AlLiMg2Se4 in Pmn21, orthorhombic by r2SCANh -> theoretical band gap 4.16 eV
MgUF6 in R-3 by r2SCAN+rVV10 -> theoretical band gap 1.40 eV
Rb2Na4O3 in R-3m by r2SCAN+rVV10 -> theoretical band gap 1.25 eV
kesterite Ag2ZnGeS4 in I-4 by HSE06 -> theoretical band gap 2.16 eV; vs measured: Ag2ZnGeS4 (tetragonal, I-42m): band gap 2.5 eV
Mg3GeSe4 in I4/mmm by DD-RSH-CAM with spin-orbit coupling -> theoretical band gap 0.66 eV
ClCsO4 in I41/amd, tetragonal by HSE06 -> theoretical band gap 7.61 eV
HgPtSe3 in P-31c, trigonal by HSE06 -> theoretical band gap 1.21 eV
Pd2Sb in P-62m by r²SCAN -> theoretical band gap 0.00 eV
Li4O7Ti3 in P1, triclinic by r2SCAN+U -> theoretical band gap 0.85 eV
ClHYb in P4/nmm, tetragonal by r²SCAN -> theoretical band gap 0.55 eV
CsCl-type RbBr in Pm-3m by HSE06 -> theoretical band gap 5.40 eV; vs measured: RbBr (Fm-3m): optical gap 6.6 eV (lowest absorption peak)
Br3RbTl2 in P-3m1, trigonal by HSE06 -> theoretical band gap 3.67 eV
Cu3KRuSe4 in P2, monoclinic by HSE06 -> theoretical band gap 0.00 eV
LiNaO6P2 in P1, triclinic by HSE06 -> theoretical band gap 7.19 eV
Na2TlLuO4 in P2/m by r²SCAN -> theoretical band gap 1.58 eV
Cs3Li2Cl5 in P-4m2 by r²SCAN -> theoretical band gap 5.94 eV